In₃Al₄As₄Sb₃ [R3m] was studied in r²SCAN, where its volume equals 28.0 Å³/atom. Within PET-OMAD-S (machine-learned potential), Ti₆CuRhPt₄ [Fmmm] is found to have a volume of 14.7 Å³/atom. In₄BAs₃Sb₂ [R3m] (biaxial ε∥ = +1.5%, (112̄0) plane) was studied in GGA-PBEsol, where its volume equals 27.9 Å³/atom. CoAlCl₆ [C2/m] was studied in rev-vdW-DF2, where its volume equals 21.0 Å³/atom. Within SevenNet-l3i5 (machine-learned potential), CrMoCN [P3m1] is found to have a volume of 9.7 Å³/atom. antiperovskite La₃InN [Pm3̄m] (biaxial ε∥ = +4.5%, (001) plane) was studied in PET-OMat-S (machine-learned potential), where its volume equals 29.0 Å³/atom. When unstrained La3InN (Pm-3m) is measured, the volume is 26.96 Å³/atom (diffraction). arsenic trioxide [R3m] was studied in r2SCAN+D3(BJ), where its volume equals 18.0 Å³/atom. Experiment gives As2O3 (P21/c) a volume of 16.56 Å³/atom (diffraction). Cu₄In₂Al₂S₆TeSe [P1] (at 1 GPa) was studied in r²SCAN, where its volume equals 20.8 Å³/atom. Within r²SCAN, Cd₇Se₆Te [C2/m] is found to have a volume of 23.9 Å³/atom. Nb₂WMoSe₈ [Pmm2] (+0.75% strain applied along the [100] axis) was studied in r2SCAN+D3(BJ), where its volume equals 21.4 Å³/atom. Within HSE, KZrTe₂ [R3m] is found to have a volume of 31.2 Å³/atom. Ti₂NbVO₈ [P2/m] was studied in MACE-MPA-0 (machine-learned potential), where its volume equals 11.3 Å³/atom.